crystal; space group; method; mean atomic volume [A^3/atom]; measured
Li2SiO3; Cmc21; r2SCAN meta-GGA; 9.7; volume = 9.83 Å³/atom (298 K, diffraction)
KLiAg₂I₄; I222; PET-OMAD-S+D3(BJ) (machine-learned potential); 30.2; -
Ag₂InAsSe₄; Aem2; DFT (PBEsol); 26.5; -
SrScAgSSe₂; Cmcm; r2SCAN meta-GGA; 23.1; -
LiNbFeSn; F4̄3m; r2SCAN meta-GGA; 14.3; -
CdZn₂Se₂Te; P3m1; r2SCAN+rVV10; 26.2; -
Rb₂NbF₂Br₄; C2/m; PET-MAD-S 1.6 (machine-learned potential); 30.3; -
MgCu₂Zn₄; I4/mmm; PET-OMat-S (machine-learned potential); 14.8; -
Li₄SeO₅; C2/c; DFT (PBEsol); 9.7; -
Ca₃Ag₆Sn₅Si; Fmm2; r2SCAN meta-GGA; 23.6; -
K₄AgAuBr₁₀; P4mm; MS1; 34.7; -
Li₄Ba₂SrCaBi₄; C2/m; DFT-LDA; 28.2; -
Hf4CuZn; P4/mcc; r2SCAN meta-GGA; 18.8; -
ScZrRuCo; F4̄3m; r2SCAN meta-GGA; 16.2; -
willemite-type zinc germanate; -; SevenNet-l3i5 (machine-learned potential); 13.9; volume = 13.41 Å³/atom (diffraction)
Sr4HgPb2; R-3m; PET-MAD-S 1.6 (machine-learned potential); 37.7; -